Computed values

Crystal	Symmetry	Case	Functional	Result	observed
Cs2LaYS4	R-3m	-	DFT (r2SCAN)	static dielectric constant κ 12.2	-
In2ZrCl6	P-31m	-	r2SCAN+rVV10	ΔEf -1.64 eV/atom	-
Ca2MgNi3N3	C2/c	-	a learned potential, quasi-harmonic to first order, on a structure that the potential relaxed and DFT didn't	MLIP-predicted CLTE at T = 300 K, averaged over the three axes 9.4 ×10⁻⁶ K⁻¹; average coefficient of linear thermal expansion between 300 and 1000 K from a machine-learned interatomic potential 10.8 ×10⁻⁶ K⁻¹; Grüneisen γ (300 K, ML potential) 1.18; (∂P/∂T)_V at 300 K from a machine-learned interatomic potential 2.84 MPa/K	-
orthorhombic indium monosulfide	-	-	DFT (r2SCAN)	average electron effective mass 0.27 m0	electron mass 0.4 m_e (orthorhombic)
Mg2AlC	R-3m	no spin	r2SCAN+rVV10	volume 16.1 Å³ per atom	-
Y3Ni4Ga7	Immm	-	DFT (r2SCAN)	ΔEf -0.59 eV/atom	-
SrAg2Tl	Pmma	-	DFT (r2SCAN)	magnetization M 0.00 μB per atom	-
SrTe	P63/mmc	-	hybrid DFT (HSE06)	calculated Eg 2.63 eV	SrTe (Fm-3m): smallest direct gap 3.6 eV (optical spectroscopy)
chalcopyrite manganese germanium diphosphide	-	-	DFT (r2SCAN)	maximum atomic magnetic moment μ_max 3.91 Bohr magnetons; saturation magnetisation μ_0M_s 0.00 T; energy gain of the FM state over the most stable alternative spin configuration -198 meV per magnetic atom	-
Cs3Zr4Se8	R3m	-	DFT (PBEsol)	ρ_calc 5.43 g cm⁻³; Fermi-level density of states 0.41 per eV per atom	-
Pr2Pt8B	P-6m2	-	r2SCAN+rVV10	ωp (maximum over directions) 4.01 eV; plasma frequency anisotropy (ωp,max − ωp,min) 0.95 eV	-
RuO2	P42/mnm	-	DFT (PBEsol)	phonon contribution to the resistivity at T = 300 K along the best-conducting axis 40.37 μΩ·cm; electrical resistivity anisotropy ratio (max/min) 1.03; electron-phonon resistivity at 77 K in the Ziman approximation 2.49 μΩ·cm; temperature coefficient of resistivity (TCR) due to electron-phonon scattering at 300 K 0.48 % per K; Drude relaxation time at 300 K 9.1 fs; PBEsol plasma energy 3.64 eV	plasma energy 5.22 eV (Drude term of Drude-Lorentz fit, bulk)
TlPb6S7	R-3	-	DFT (PBEsol)	ρ_calc 7.79 g cm⁻³; Fermi-level density of states 0.29 per eV per atom	-
Cs2Sn2O3	I2_13	-	r2SCAN+rVV10	volume 25.2 Å³ per atom	Cs2Sn2O3 (Pnma): volume 26.63 Å³/atom (diffraction)
PbTeO3 (lead tellurite)	P2_1/c	-	r2SCAN+rVV10	magnetization M 0.00 μB per atom	-
SnVS2	P6_3/mmc	-	DFT (r2SCAN)	ρ_calc 4.98 g cm⁻³; E_compound − E_competing phases 92 meV/atom; cohesive energy 4.29 eV/atom; Fermi-level density of states 0.35 per eV per atom	-